Within PBEsol, BeNa2SiTeSe3 (P1) is found to have a computed smallest direct gap of 2.441 eV.

KMn3O6 (C2/m) was studied in CHGNet 0.3.0 (machine-learned potential) (remark: without LO-TO splitting), where its top zone-centre optical mode equals 531 cm-1.

Within r2SCAN, SnC (tin carbide) (P6_3mc) (-1.6% uniaxial strain along [11-20]) is found to have a length of lattice vector a of 3.567 Å, a cell length c of 11.69 Å, a ρ of 6.812 g cm⁻³, a ⟨dNN⟩ of 2.174 Å, a smallest first-neighbour distance of tin of 2.173 Å and a longest Sn bond length in the first coordination shell of 2.190 Å.

Within PBEsol, BaPb3S4 (Cmmm) is found to have an enthalpy of formation of -0.93 eV per atom.

Within PBEsol, Ti3TaC3 (Cmcm) (-0.8% biaxial strain in the (010) plane) is found to have a DOS within ~0.4 eV of EF of 0.350 states/eV per atom, an energy difference ΔE with respect to the unstrained lattice of 2.389 meV atom⁻¹ and a mean in-plane stress σ∥ (positive = tensile) of -4.332 GPa.

Na2SO3 (P21/c) (on the lattice of Ag2SO3) was studied in HSE06, where its computed bandgap energy equals 6.46 eV.

Within MS2, LiLuNiPb (F-43m) (+1.5% biaxial strain in the (001) plane, other dimensions held) is found to have an energy difference ΔE with respect to the unstrained lattice of 4.056 meV atom⁻¹ and a mean in-plane stress σ∥ (positive = tensile) of 2.924 GPa.

Within PET-OMat-S (machine-learned potential), Ba2CdIn7 (P-4m2) is found to have an enthalpy of formation of -0.37 eV per atom.

Within MS2, MoNi5Al4 (P4/mmm) (+1.5% biaxial strain in the (001) plane, other dimensions held) is found to have a DOS within ~0.2 eV of EF of 0.634 states/eV per atom.

CaHfN2 (Imma) (P-1 order) was studied in PBEsol, where its volume equals 12.6 Å³/atom.

Within r2SCAN-L, ordered Zr0.75Ti0.25S2 (R-3m) (at 3 GPa) is found to have a computed bandgap energy of 0.39 eV.

Pd3Te8 (R-3) (at 4 GPa) was studied in SCAN, where its DOS within ~0.4 eV of EF equals 0.478 states/eV per atom.

antiperovskite Sc3InN (+0.5% uniaxial strain along [001]) was studied in r2SCAN, where its volume equals 17.8 Å³/atom. In experiments on unstrained Sc3InN (Pm-3m), the volume is 17.60 Å³/atom (diffraction).

Cd2FeHgTe4 (Pmm2) (+2.25% uniaxial strain along [010], other dimensions held) was studied in HSE06, where its largest single-site spin moment (m_max) equals 3.651 μB, its energy difference ΔE with respect to the unstrained lattice equals 3.417 meV atom⁻¹ and its stress along the uniaxial loading direction (positive for tension) equals 1.419 GPa.

Within SOGGA, CsGdSe2 (P6_3/mmc) (on the lattice of CsGdS2) is found to have a computed bandgap energy of 1.17 eV.

Ta6MoW4Ir (Imm2) was studied in HISS, where its computed bandgap energy equals 0.00 eV.

Fe3MnCo2Ni6 (Pm) was studied in PET-OMat-S (machine-learned potential), where its lowest Γ-point phonon frequency excluding acoustic modes (imaginary reported as negative) equals 99.44 cm-1.

Fe3Al (triiron aluminide) (I4/mmm) (-3% biaxial strain in the (001) plane, other dimensions held) was studied in PBEsol, where its magnetization M equals 1.20 μ_B/atom. Experimentally, unstrained Fe3Al (Fm-3m) has a saturation moment per atom of 1.3 μB.

ordered ScAs0.5Sb0.5 (R-3m) (+1.5% biaxial strain in the (10-10) plane, other dimensions held) was studied in mBEEF, where its DOS within ~0.2 eV of EF equals 0.152 states/eV per atom and its Fermi-surface average of vF equals 6.358 10⁵ m/s.

IrO2 (iridium oxide) (P4_2/mnm) (+6.75% shear strain between [110] and [001]) was studied in PBEsol, where its DOS within ~0.2 eV of EF equals 0.486 states/eV per atom, its energy difference ΔE with respect to the unstrained lattice equals 16.76 meV atom⁻¹ and its shear stress component equals 7.475 GPa.

CuCrTe2 (R-3m) (at 2 GPa) was studied in HSE06, where its volume equals 26.6 Å³/atom.

SrRhHgGa2 (P4/mmm) was studied in SevenNet-0 (machine-learned potential), where its enthalpy of formation equals -0.39 eV per atom.

Within TASK, Fe7Ga (I4/mmm) is found to have a DOS within ~0.2 eV of EF of 0.576 states/eV per atom, a degree of spin polarisation around EF of -50.53 % and a largest single-site spin moment (m_max) of 2.811 μB.

Within r2SCAN, MgZrCoIn (P4_2/mmc) is found to have a magnetization M of 0.29 μ_B/atom.

ZnGeP2 (zinc germanium phosphide) (Aem2) was studied in PBEsol, where its volume equals 19.8 Å³/atom. In the lab, ZnGeP2 (I-42d) shows a volume of 20.05 Å³/atom (diffraction).

Within BEEF-vdW, Pb2CdSnTe4 (P-1) (remark: doubtful: it includes the strain energy of another functional's geometry) is found to have an energy relative to the ordered Cmmm structure of -4.843 meV atom⁻¹.

Within PBEsol+DMFT, FeAuSb4 (P2/m) is found to have a max. long-lived d moment (PM state) of 0.457 μB, a largest instantaneous d-electron local moment of 1.692 μB and a quasiparticle mass enhancement 1/Z of 1.388.

SrCdO2 (P4/mmm) was studied in MACE-MPA-0 (machine-learned potential), where its bulk modulus B equals 98 GPa.

Within HSE06, ordered MnS0.5Te0.5 (Pmc2_1) is found to have a largest single-site spin moment (m_max) of 4.529 μB.

ordered Cu2Al0.5In0.5S3 (Cm) (+2% uniaxial strain along [001]) was studied in PBEsol, where its DOS within ~0.4 eV of EF equals 0.500 states/eV per atom, its energy difference ΔE with respect to the unstrained lattice equals 1.789 meV atom⁻¹ and its stress along the uniaxial loading direction (positive for tension) equals 1.553 GPa.

SrGaTaO5 (C2/c) (-1.5% uniaxial strain along [010]) was studied in r2SCAN, where its computed smallest direct gap equals 4.200 eV.

Cu2MgSnS3Se (Cc) was studied in SOGGA11 (remark: doubtful: it includes the strain energy of another functional's geometry), where its enthalpy of formation equals -0.45 eV per atom.